Calculated properties

PBEsol gives In3Al2Sb2As3 (Imm2) a cell volume per atom of 28.4 Å^3/atom.
PET-MAD-S 1.6 (machine-learned potential) gives SbTlF6 (R-3, #148) a cell volume per atom of 18.1 Å^3/atom.
PBEsol gives PdCo3Te8 (C2/m, #12) a cell volume per atom of 22.2 Å^3/atom.
PET-OMat-S (machine-learned potential) gives scheelite-type potassium tetraoxotechnetate(VII) (I4_1/a, #88) (-1.6% (001) biaxial strain) a cell volume per atom of 17.8 Å^3/atom. Experimentally, unstrained KTcO4 (I41/a) has a volume of 16.99 Å³/atom (diffraction).